DFT results

| crystal | space group | system | experiment | method | remark | volume [Å³ per atom] |
|---|---|---|---|---|---|---|
| NaAuSe₂ | C2/m | - | NaAuSe2 (P21/c): volume = 23.74 Å³/atom (diffraction) | vdW-DF | doubtful: it relaxed to a cell whose proportions differ from the given one's by over 8% | 29 |
| Ca₂MgTe₂S | Immm | - | - | r²SCAN | - | 28 |
| Ir3Si | I4/mcm | - | - | vdW-DF3-opt2 | - | 14 |
| FrAgS | Cmcm | - | - | r2SCAN+D3(BJ) | - | 34 |
| HfNb₄ | C2/m | - | - | MACE-MPA-0 (machine-learned potential) | - | 19 |
| YNiB₂ | Amm2 | +1.5% uniaxial strain along [100] | - | GGA-PBEsol | - | 13 |
| PbSnSeTe | Amm2 | -1% biaxial strain in the (010) plane | - | rev-vdW-DF2 | - | 30 |
| NaRhS₂ | P-3m1 | - | - | r²SCAN | - | 18 |